DFT results

formula & space group & system & method & remark & result & measured \\
\hline
γ-InSe & - & uniaxial strain ∥ [1-100]: -3% & DD-RSH-CAM & - & computed smallest direct gap 1.689 eV & unstrained InSe (rhombohedral, R3m): smallest direct gap = 1.35 eV \\
Ga$_{2}$Na$_{2}$O$_{2}$SSe & Pm, No. 6 & -2% (001) biaxial strain & HISS & - & computed smallest direct gap 4.063 eV & - \\
chalcopyrite AlCuTe$_{2}$ & - & - & r2SCAN0 & - & computed smallest direct gap 3.186 eV & band gap = 2.06 eV (chalcopyrite, 300 K) \\
Tl$_{3}$AgAs$_{2}$Se$_{2}$ & P-4m2, No. 115 & - & PBEsol0 & doubtful: the run may have ended in a false, metastable or unconverged electronic or spin state & computed smallest direct gap 0.656 eV & - \\
Ge$_{2}$BO$_{3}$Br & P321, No. 150 & - & HSE06 & - & computed smallest direct gap 4.199 eV & - \\
MgZnS2 & R3m & - & AM05 & - & computed smallest direct gap 2.451 eV & - \\
AuLiC$_{2}$ & P-6m2, No. 187 & - & mBJ+SOC & - & computed smallest direct gap 1.968 eV & - \\
KScC₂O₆ & R-3 & - & HSE12s & - & computed smallest direct gap 6.310 eV & - \\
BiAgSr & P6$_{3}$mc, No. 186 & lattice fixed to that of CaAgBi & HSE06 & - & computed smallest direct gap 0.426 eV & - \\
Bi$_{2}$Mg$_{2}$Ca & P-3m1, No. 164 & P = 0.5 GPa & WC & - & computed smallest direct gap 0.626 eV & - \\
In3Al2P3As2 & Imm2 & +2% biaxial strain in the (001) plane & HSE06 & - & computed smallest direct gap 1.549 eV; energy relative to the unstrained cell 6.170 meV/atom; mean in-plane stress, positive in tension 1.982 GPa & - \\
MgCd4S2Se3 & R3m & - & HISS+SOC & - & computed smallest direct gap 2.057 eV & - \\
Sr$_{2}$OS & R-3m, No. 166 & - & HSE06 & - & computed smallest direct gap 3.979 eV & - \\
BiAuO$_{4}$ & I-4, No. 82 & - & r²SCAN & doubtful: two programs disagree under PBEsol & computed smallest direct gap 1.148 eV & - \\
AgSbO$_{3}$ & C2/m, No. 12 & - & GW (G0W0 from HSE06) & - & computed smallest direct gap 2.352 eV & AgSbO3 (Fd-3m): band gap = 2.3 eV (powder, spectroscopic ellipsometry) \\
B$_{3}$N$_{2}$P & I-4m2, No. 119 & under biaxial strain of +1.5% in the (110) plane, other dimensions fixed & LDA (VWN) & - & computed smallest direct gap 1.605 eV & - \\